crystal; space group; lab value; method; volume [Å3/atom]
L11 PtCu; -; -; PBE; 14.0
carbon; R-3m, no. 166; C (Fd-3m): volume = 5.67 Å³/atom (303 K, diffraction); optB88-vdW; 9.1
CoFe; P21/m, no. 11; CoFe (Pm-3m): volume = 11.66 Å³/atom (diffraction); PET-OMat-S (machine-learned potential); 11.4
ScGaY2N4; Pm, no. 6; -; LDA; 14.6
Ti3SiO8; Immm; -; MACE-MPA-0+D3(BJ) (machine-learned potential); 9.8
Zn4SeS3; P-43m; -; PBE; 21.0
ordered Sc0.6Al0.4N; Immm, no. 71; -; MACE-MPA-0 (machine-learned potential); 10.4
galena (lead monosulfide); -; volume = 25.91 Å³/atom (150 K, diffraction); PBEsol; 26.0
L10 PtFe; -; volume = 13.80 Å³/atom (diffraction); PBEsol; 13.4
Ga4Sc3AlP8; Fmm2; -; PBEsol; 22.1
In5GaAl2P6Sb2; Pm, no. 6; -; AM05; 26.0
Ruddlesden-Popper Ba2ZrS4; -; -; PBEsol; 27.2